First-principles data

We ran DFT-r2SCAN on CoPdNiSi$_6$ (Imm2) and found that its atomic volume is 13.6 Å³ per atom.
When In$_2$Ga$_2$AsSb$_3$ (R3m) is calculated with PET-OMAD-S (machine-learned potential), the atomic volume is 30.0 Å³ per atom.
When NbW$_2$MoS$_5$Te$_3$ (Pm) ((001)-plane biaxial strain: -3%) is calculated with rev-vdW-DF2, the atomic volume is 20.0 Å³ per atom.
We ran MACE-MPA-0 (machine-learned potential) on HfWVC3 (P-3m1) and found that its atomic volume is 10.6 Å³ per atom.
We ran Stillinger-Weber (force field) on Cd$_5$HgS$_3$Se$_3$ (P3m1) and found that its atomic volume is 26.3 Å³ per atom.
When GaBAsSb (P3m1) is calculated with DFT-PBEsol, the atomic volume is 19.4 Å³ per atom.
When GeBi2Sb2Te7 (P3m1) (-1.5% biaxial strain in the (0001) plane) is calculated with rev-vdW-DF2, the atomic volume is 32.0 Å³ per atom.
When Ba2CsAsBr2 (P-6m2) (under biaxial strain of +1.5% in the (0001) plane) is calculated with DFT-PBEsol, the atomic volume is 40.7 Å³ per atom.
We ran PET-OMat-S (machine-learned potential) on TaVN$_2$ (P4/mmm) and found that its atomic volume is 10.0 Å³ per atom.
We ran DFT-PBE on rhombohedral copper scandium oxide and found that its atomic volume is 13.1 Å³ per atom. Experimentally, CuScO2 (R-3m) has a volume of 12.75 Å³/atom (diffraction).
We ran MS2 on thallium lead iodide (Pm$\bar{3}$m) (at 2 GPa) and found that its atomic volume is 44.2 Å³ per atom. Measurements on TlPbI3 (Cmcm) at ambient pressure find a volume of 40.81 Å³/atom (diffraction).
When ordered Ta$_{0.5}$Nb$_{0.5}$N (C2/m) is calculated with DFT-PBE, the atomic volume is 10.8 Å³ per atom.